Computed values

Li₄O in No. 166 by DFT (r2SCAN) → average volume per atom 11.7 Å³/atom
Fe₄Co in No. 139 by DFT (r2SCAN) → average volume per atom 11.5 Å³/atom
PtIn₂Te₅ in No. 166 by r²SCAN+rVV10 → average volume per atom 28.3 Å³/atom
CuH in No. 186 by DFT (r2SCAN) → average volume per atom 7.9 Å³/atom [measured: volume = 8.36 Å³/atom (diffraction)]